Simulation summary

formula & symmetry & case & functional & mean atomic volume [Å³/atom] & lab value \\
\hline
MgCd$_{2}$Hg$_{2}$Te$_{5}$ (magnesium cadmium mercury telluride) & Imm2 & biaxial ε$_{∥}$ = +1.5%, (001) plane & DFT (PBEsol) & 34.5 & - \\
LiTaIrAl & F-43m & - & HSE06 hybrid DFT & 14.3 & - \\
InGa$_{2}$AlSb$_{4}$ (indium gallium aluminum antimonide) & P$\bar{4}$2m & - & SOGGA11 & 30.7 & - \\
Na$_{2}$CdSiSe$_{3}$Te & Cm & pressure: 0.5 GPa & HSE06 hybrid DFT & 27.5 & - \\
ZrTiS$_{4}$ (zirconium titanium sulfide) & C2/m & - & DFT-LDA & 20.1 & - \\
kesterite CZTSe & - & biaxial ε$_{∥}$ = +0.75%, (110) plane & PET-OMat-S+D3(BJ) (machine-learned potential) & 23.1 & unstrained Cu2ZnSnSe4 (I-42m): volume 22.93 Å³/atom (diffraction) \\
PbSnZnSe3 & I4mm & - & WC & 25.4 & - \\
InBiNb$_{2}$O$_{8}$ (indium bismuth niobium oxide) & I$\bar{4}$ & - & HSE06 hybrid DFT & 12.4 & - \\
MgZnO2 & Cm & -1.6% biaxial strain in the (001) plane & r2SCAN meta-GGA & 11.6 & - \\
YSc$_{2}$In$_{2}$N$_{5}$ (yttrium scandium indium nitride) & C2/c & - & DFT (PBEsol) & 12.4 & - \\
Pd$_{5}$Ag$_{2}$Sb (palladium silver antimonide) & I4/mmm & - & DFT (PBEsol) & 15.7 & - \\
TaAu$_{3}$Ni intermetallic & C2/c & - & DFT (PBEsol) & 15.7 & - \\
SC16 gallium arsenide & - & -3% uniaxial strain parallel to [111] & Tersoff (force field) & 20.2 & unstrained GaAs (F-43m): volume 22.59 Å³/atom (diffraction) \\
Hf$_{2}$Zr$_{5}$C$_{3}$N$_{4}$ & R3m & pressure: 12 GPa & r2SCAN meta-GGA & 11.8 & - \\
TaNbCo4Mo2 & P-4m2 & +0.5% biaxial strain in the (001) plane & DFT (PBEsol) & 13.1 & - \\
Y$_{3}$ScO$_{6}$ (yttrium scandium oxide) & R3 & +0.8% uniaxial strain parallel to [0001] & PET-OMAD-S (machine-learned potential) & 13.6 & - \\
CO2 & P42/mnm & at 1.5 GPa & PET-MAD-S 1.6+D3(BJ) (machine-learned potential) & 12.7 & CO2 (Pa-3) at ambient pressure: volume 14.82 Å³/atom (150 K, diffraction) \\
Mg$_{2}$CoSn intermetallic & P6$_{3}$/mmc & biaxial ε$_{∥}$ = +1%, (0001) plane & PET-OMat-S (machine-learned potential) & 18.6 & - \\
15R-zinc sulfide & R3m & biaxial ε$_{∥}$ = +1.5%, (0001) plane & DFT (PBEsol) & 19.6 & unstrained ZnS (15-layer polytype, R3m): volume 19.85 Å³/atom (diffraction) \\
CsKTi$_{2}$O$_{12}$I$_{2}$ & C2 & biaxial ε$_{∥}$ = +1.6%, (001) plane & PET-MAD-S 1.6+D3(BJ) (machine-learned potential) & 16.7 & - \\
BaSrSbBr & R3m & - & PBEsol+D3(BJ) & 35.7 & - \\
Cu$_{7}$Si$_{2}$ (copper silicide) & P$\bar{3}$m1 & - & DFT (PBEsol) & 11.7 & - \\
Cr2TaNbC4 & R3m & R3m order with 20% unlike pairs & PET-OMat-S (machine-learned potential) & 10.0 & - \\
elpasolite Cs$_{2}$ScAgBr$_{6}$ & - & - & PET-MAD-S 1.6 (machine-learned potential) & 33.4 & - \\
Ti$_{2}$InAl intermetallic & P4/mmm & - & MACE-MPA-0 (machine-learned potential) & 17.5 & - \\
B$_{6}$NP$_{4}$As & P3m1 & - & HSE06 hybrid DFT & 11.0 & - \\
CuAg$_{3}$ intermetallic & Pm$\bar{3}$m & - & PET-OMat-S (machine-learned potential) & 16.4 & - \\
LaTaO4 & I41/amd & - & HSE06 hybrid DFT & 16.5 & LaTaO4 (Cmc21): volume 13.61 Å³/atom (diffraction) \\
BaNiPdP4 & I-4m2 & -1.5% uniaxial strain along [100] & HSEsol & 18.0 & - \\
CdHgZn$_{2}$Te$_{4}$ (cadmium mercury zinc telluride) & Aem2 & Cm-type order, 62% pairs of dissimilar atoms & DFT (PBEsol) & 31.0 & - \\
ScRh$_{4}$In$_{3}$ intermetallic & Pmmm & +3% uniaxial strain parallel to [010] & r2SCAN meta-GGA & 16.7 & - \\
Mn4GaZn & Cmmm & - & DFT (PBEsol) & 11.3 & - \\